Computed values

BCaRh6Si3 (#187)
functional: DFT (r2SCAN)
formation energy: -0.75 eV/atom

rutile (O2Ti)
functional: DFT (r2SCAN)
formation energy: -3.31 eV/atom
lab value: formation enthalpy -225 kcal/mol (rutile, 298 K)

ZrSiO4 (I41/amd)
functional: DFT (r2SCAN)
formation energy: -3.44 eV/atom
lab value: formation enthalpy -3.5125 eV/atom (zircon)

LiSn (#221)
functional: r²SCAN+rVV10
formation energy: -0.32 eV/atom
lab value: LiSn (ζ): formation enthalpy -70.2 kJ/mol

La2AcNpO8 (P21/m)
functional: DFT (r2SCAN)
formation energy: -3.34 eV/atom

Mo11Rh (#71)
functional: DFT (r2SCAN)
formation energy: 0.05 eV/atom

CdF6GaLi (#163)
functional: DFT (PBE)
formation energy: -2.57 eV/atom

CsHfIO6 (Imma)
functional: DFT (r2SCAN)
formation energy: -1.79 eV/atom

Br2ClNaO2 (#5)
functional: DFT (r2SCAN)
formation energy: -0.44 eV/atom

NaTl2Tm (#225)
functional: DFT (r2SCAN)
formation energy: -0.29 eV/atom

stibiocolumbite (NbO4Sb)
functional: DFT (PBEsol)
formation energy: -2.17 eV/atom

AsNiY (#187)
functional: DFT (r2SCAN)
formation energy: -1.17 eV/atom

AlBr3H6N2 (#12)
functional: HSE06+D3
formation energy: -0.80 eV/atom

NaPa3O8 (C2/m)
functional: r²SCAN+rVV10
formation energy: -3.75 eV/atom

Na2S (#186)
functional: DFT (PBEsol)
formation energy: -0.99 eV/atom
lab value: Na2S (Fm-3m): formation enthalpy -365 kJ/mol (298 K, thermochemical tables)

TiNbPS (P3m1)
functional: DFT (r2SCAN)
formation energy: -1.31 eV/atom